Formula; Symmetry; System; Method; Volume [Å³/atom]; expt.
chalcopyrite magnesium silicon nitride; I4̄2d, tetragonal; +3% uniaxial strain along [110]; PET-OMat-S (machine-learned potential); 10.9; -
InGaAl₂N₄; I4̄2m, tetragonal; -1.2% biaxial strain in the (001) plane; PET-OMat-S (machine-learned potential); 12.0; -
TiPdGe; P-62m; +1.2% biaxial strain in the (0001) plane; r²SCAN-L; 15.9; unstrained TiPdGe (P-62m): volume = 15.52 Å³/atom (293 K, diffraction)
ordered Si₀.₅Sn₀.₅; Cm, monoclinic; -; BEEF-vdW; 27.9; -
Ta₂V₂CN₃; P3m1, trigonal; -; r²SCAN; 9.9; -
Ca₂AlO₄; I4/mmm, tetragonal; -; r²SCAN; 11.4; -
Cu₂ZnI₂Cl₂; Cmm2, orthorhombic; -; GFN1-xTB (tight binding); 27.9; -
SrGa₄O₇; C2/c, monoclinic; -0.8% uniaxial strain along [001]; HSE06; 14.3; unstrained SrGa4O7 (C2/c): volume = 14.11 Å³/atom (diffraction)
Cu₂AlBS₄; I4̄, tetragonal; +1.6% biaxial strain in the (001) plane; PBEsol; 16.1; -
Co₂Fe₃; C2/m, monoclinic; +1.2% biaxial strain in the (001) plane; PBEsol; 11.2; -
lead diselenide (PbSe₂); I4/mcm, tetragonal; at 1 GPa; r²SCAN; 26.8; -
scandium sesquiselenide (Sc₂Se₃); P2₁/m, monoclinic; -; PET-OMAD-S (machine-learned potential); 23.7; -
Cu₂PbGe₃As₆; P1, triclinic; -; r²SCAN; 23.2; -
ordered Cs₀.₂K₀.₈H; C2/m, monoclinic; -0.5% biaxial strain in the (001) plane; MACE-MPA-0 (machine-learned potential); 24.2; -
ordered Mg₀.₂₅Zn₀.₇₅Te; Pm, monoclinic; -; PBEsol+U; 29.0; -
VCo; P2/m, monoclinic; -; r²SCAN+rVV10; 11.3; -